Calculated properties

When Sr₄RuPd (C2/c) is calculated with r2SCAN (remark: the magnetic order is undecided), the net magnetization is 0.1 Bohr magnetons per atom.
When Zr₂AlC MAX phase (P6₃/mmc) (compare: mixture) is calculated with RPBE against the same mixture relaxed again, the RPBE formation energy with respect to the mixture of competing phases is 15 meV/atom.
When Rb3AuSi4 (Pmmn) is calculated with r2SCAN, the atomic volume is 32 A^3/atom.
We ran r2SCAN+rVV10 on LiSnN (P6₃mc) and found that its a-axis lattice thermal conductivity at 300 K (r2SCAN, phonon BTE) is 9.76 W/(m K), its lattice thermal cond. κ_latt ∥ b (T = 300 K, r2SCAN, Boltzmann eq.) is 9.76 W/(m K), its lattice contribution to the c-axis thermal conductivity at 300 K from Boltzmann transport theory at the r2SCAN level is 4.12 W/(m K), its r2SCAN BTE mean free path Λ_50 at 50% thermal conductivity accumulation at 300 K is 40.6 nm, its direction-averaged phonon thermal conductivity of the isotopically pure crystal at 300 K from the Boltzmann transport equation with r2SCAN is 7.97 W/(m K) and its four-phonon scattering rate of heat-carrying phonons normalized to their total rate at 300 K (Boltzmann equation, r2SCAN functional) is 9.4 %.
When Ba₂Zn₃F₁₀ (C2/m) is calculated with HSE06, the theoretical energy band gap is 7.0 eV.
When PtSi (P212121) is calculated with r2SCAN, the atomic volume is 15 A^3/atom. In the lab, PtSi (Pnma) shows a volume of 14.95 Å³/atom (diffraction).
When the (001) surface of MgCdZn2Se4 (I-42m) is calculated with r2SCAN, the surface energy is 0.5 J/m^2.
We ran r2SCAN on MgHfF₆ (Fm3̄m) and found that its bulk modulus B is 83 GPa.